Computed values

[HSE06@PBE] Mg1 O3 Sn2, 2D sheet: calculated direct band gap = 3.160 eV
[GGA-PBE] tetragonal Cd2 O1 S1 [P4/mmm], +1% biaxial strain parallel to (110), zero out-of-plane strain (remark: doubtful: the gap is so narrow that the bands may be crossed or inverted): calculated direct band gap = 0.738 eV
[DFT-LDA] orthorhombic O6 Si2 Sn1 [C222], ε = +2% along [010], all other strain components zero: calculated direct band gap = 3.297 eV
[AM05] rhombohedral Al1 In2 O6 Y1 [R3], +1.6% uniaxial deformation along [0001]: calculated direct band gap = 2.421 eV
[HSE06 hybrid DFT] tetragonal Mg2 O4 Sn1 Zn1 [I4mm], at p = 6 GPa: calculated direct band gap = 3.621 eV
[HSE06@PBE] monoclinic Al3 Ga2 In1 N6 [Cm]: calculated direct band gap = 3.121 eV
[HSE06 hybrid DFT] tetragonal ZrO2 (zirconia) [P42/nmc]: calculated direct band gap = 5.805 eV; vs measured: ZrO2 (tetragonal, P42/nmc): smallest direct gap 5.87 eV (film, nanostructure, 5 nm layers in Al2O3 nanolaminate, Al2O3 absorption subtracted, optical transmission and reflection)
[HSE06 hybrid DFT] trigonal Cd1 S1 Se1 Zn1 [P3m1]: calculated direct band gap = 1.716 eV; vs measured: Cd0.5Zn0.5S0.5Se0.5 (wurtzite, P63mc): band gap 2.45 eV (film, 300 K, optical transmission)
[TASK] Zr2GeSiO8 [I-4], +2.4% uniaxial strain along [110]: calculated direct band gap = 5.239 eV
[GGA-PBE] Cs4InVP4 [I222], +4.5% shear strain between [010] and [100]: calculated direct band gap = 0.263 eV
[HSE06 hybrid DFT] Hg2BeSeTe2 [I-4m2]: calculated direct band gap = 0.622 eV
[r2SCAN0] CsCl-type potassium bromide: calculated direct band gap = 6.826 eV; vs measured: KBr (NaCl structure, Fm-3m): band gap 7.49 eV